First-principles data

Cs8HBr4Cl3 (space group R-3m) was studied in r²SCAN+rVV10, where its calculated band gap equals 3.4 eV. Within hybrid DFT (HSE06), K2VBr5 (space group C2) is found to have a calculated band gap of 3.1 eV. Measurements on CuAl0.5Ga0.5O2 (alloy, R-3m) find a band gap of 2.84 eV (optical absorption). Within hybrid DFT (HSE06), Cu2GaAlO4 (space group P-3m1) is found to have a calculated band gap of 2.9 eV. C10H9Mo2N3O8 (space group P-1) was studied in hybrid DFT (HSE06), where its calculated band gap equals 3.5 eV. Within DFT (r2SCAN), Sr3ZnPtO6 (space group R-3c) is found to have a calculated band gap of 3.1 eV. Within DFT (r2SCAN), PdPt3Si4 (space group Pm) is found to have a calculated band gap of 0.0 eV. Within hybrid DFT (HSE06), Fr2LiMn3F12 (space group R-3) is found to have a calculated band gap of 3.6 eV. Ti8Co2PdSb4 (space group I-42m) was studied in DFT (r2SCAN), where its calculated band gap equals 0.0 eV. Within hybrid DFT (HSE06), ZrF4 (space group P2_1/c) is found to have a calculated band gap of 7.8 eV. ordered MgGeAs1.5P0.5 (space group C2) was studied in GW (G0W0@r²SCAN), where its calculated band gap equals 2.0 eV. Measurements on CdS (P63mc) find a band gap of 2.45 eV (298 K). CdS (space group R3m) was studied in hybrid DFT (HSE06), where its calculated band gap equals 2.2 eV. Within hybrid DFT (HSE06), NaCu2NpCl8 (space group P-1) is found to have a calculated band gap of 0.9 eV. Within hybrid DFT (HSE06), Cs2LiHSe (space group Amm2) is found to have a calculated band gap of 3.2 eV. Rb3Ca2US6 (space group C2/m) was studied in hybrid DFT (HSE06), where its calculated band gap equals 2.9 eV. Within hybrid DFT (HSE06), C2H9Cl2N5 (space group P21/c) is found to have a calculated band gap of 5.1 eV. Sr2NiCu3 (space group Fmmm) was studied in DFT (r2SCAN), where its calculated band gap equals 0.0 eV. Within r²SCAN+rVV10, Rb2AgSbCl6 (space group P21/c) is found to have a calculated band gap of 1.9 eV. C18H11BF2N2O2 (space group P2_1) was studied in r²SCAN+rVV10, where its calculated band gap equals 1.9 eV. C7H7N3O2S (space group P-1) was studied in hybrid DFT (HSE06), where its calculated band gap equals 2.6 eV. Within DFT (r2SCAN), InRh4S8 (space group F-43m) is found to have a calculated band gap of 0.0 eV. Fe2SiP (space group Pmc2_1) was studied in DFT (r2SCAN), where its calculated band gap equals 0.0 eV. WRu3 (space group Pm-3m) was studied in hybrid DFT (HSE06), where its calculated band gap equals 0.0 eV. ZnSiP (space group C2/m) was studied in hybrid DFT (HSE06), where its calculated band gap equals 0.6 eV. Within DFT (r2SCAN), PdAsO4 (space group Cm) is found to have a calculated band gap of 0.0 eV.